Calculated properties

When AlS6WY (space group P312, #149) is calculated with DFT-r2SCAN, the energy of formation is -1.1 eV per atom.
We ran mBEEF on PdSi2Ti2 (space group Immm, #71) and found that its energy of formation is -0.8 eV per atom.
When Mo3S5Se (space group Cm, #8) is calculated with rVV10, the energy of formation is -0.7 eV per atom.
We ran DFT-r2SCAN on MoNiAu2 (space group P4mm) and found that its energy of formation is 0.1 eV per atom.
When BCCs (space group P6_3/mmc, #194) is calculated with r²SCAN+D3(BJ), the energy of formation is 0.7 eV per atom.
When PtSi (space group Cmcm, #63) is calculated with PET-MAD-S 1.6 (machine-learned potential), the energy of formation is -0.6 eV per atom. When PtSi (Pnma) is measured, the formation enthalpy is -120 kJ/mol, or -0.62 eV/atom (298.15 K).
When SiGeC3 (space group Cm) is calculated with vdW-DF3-opt2 (remark: doubtful: it includes the strain energy of another functional's geometry), the energy of formation is 0.8 eV per atom.
We ran DFT-HSE06 on Au2BaGa2Mg (space group P-3m1, #164) (remark: doubtful: it includes the strain energy of another functional's geometry) and found that its energy of formation is -0.6 eV per atom.
When SbSc2Te (space group P-6m2, #187) is calculated with DFT-HSE06 (remark: doubtful: it includes the strain energy of another functional's geometry), the energy of formation is -1.3 eV per atom.
When BaSbSi (space group P-6m2) is calculated with DFT-PBEsol, the energy of formation is -0.5 eV per atom.
When BaAgAuTe2 (space group Cmme) is calculated with PET-OMAD-S (machine-learned potential), the energy of formation is -0.6 eV per atom.
When ordered Mo0.5W0.5C (space group P-1, #2) is calculated with PET-OMat-S (machine-learned potential), the energy of formation is 0.3 eV per atom.
We ran DFT-HSE06 on Ge2MoSi2Ta (space group Amm2, #38) (remark: doubtful: it includes the strain energy of another functional's geometry) and found that its energy of formation is -0.3 eV per atom.
When Cu2Ge4NbV (space group P4mm, #99) is calculated with DFT-PBEsol, the energy of formation is -0.3 eV per atom.
We ran rSCAN on AuGaMg2O4 (space group I-42m, #121) (remark: doubtful: it includes the strain energy of another functional's geometry) and found that its energy of formation is -2.0 eV per atom.
When Rb2LiSb (space group Cmcm) is calculated with DFT-r2SCAN, the energy of formation is -0.6 eV per atom.
When Au2P2Se3O (space group Cm) is calculated with rVV10, the energy of formation is -0.2 eV per atom.
We ran MACE-MPA-0 (machine-learned potential) on GaHfTa (space group Fmmm, #69) and found that its energy of formation is -0.3 eV per atom.
When MgS6Zn5 (space group P3m1, #156) is calculated with DFT-r2SCAN, the energy of formation is -1.1 eV per atom.
We ran MS-PBEl on AlB8Hf2Ta (space group P6/mmm, #191) (remark: doubtful: it includes the strain energy of another functional's geometry) and found that its energy of formation is -0.7 eV per atom.
When Zn3Al2O6 (space group R3m) is calculated with DFT-PBEsol, the energy of formation is -2.1 eV per atom.
When CuNiScZn (space group F-43m, #216) is calculated with PET-OMat-S (machine-learned potential), the energy of formation is -0.3 eV per atom.
When Ga4Na (space group I4/mmm, #139) is calculated with MACE-MPA-0 (machine-learned potential), the energy of formation is -0.2 eV per atom.
When SrLa2Se3 (space group P-3m1) is calculated with r²SCAN+SOC, the energy of formation is -2.3 eV per atom.
When AlAsGa2P2 (space group I-4m2, #119) is calculated with PET-OMat-S (machine-learned potential), the energy of formation is -0.5 eV per atom.
When IrSrTa (space group P4/nmm, #129) is calculated with DFT-HSE06, the energy of formation is -0.4 eV per atom.
When H4Na4PdPt (space group Cmmm, #65) is calculated with DFT (LDA) (remark: doubtful: it includes the strain energy of another functional's geometry), the energy of formation is -0.3 eV per atom.
When Mo5Ta2 (space group I4/mmm, #139) is calculated with LAK (remark: doubtful: it includes the strain energy of another functional's geometry), the energy of formation is -0.1 eV per atom.
When SnTaF6 (space group Fm-3m) is calculated with DFT-r2SCAN, the energy of formation is -2.8 eV per atom.
When AgCa2Cd (space group Fm-3m, #225) is calculated with DFT (LDA), the energy of formation is -0.4 eV per atom.
We ran PET-MAD-S 1.6+D3(BJ) (machine-learned potential) on ordered Al2Se1.5S1.5 (space group Cm, #8) and found that its energy of formation is -1.1 eV per atom.
We ran MACE-MPA-0 (machine-learned potential) on MgSc2Ti (space group P4/mmm, #123) (remark: doubtful: it relaxed to a cell whose proportions differ from the given one's by over 8%) and found that its energy of formation is 0.0 eV per atom.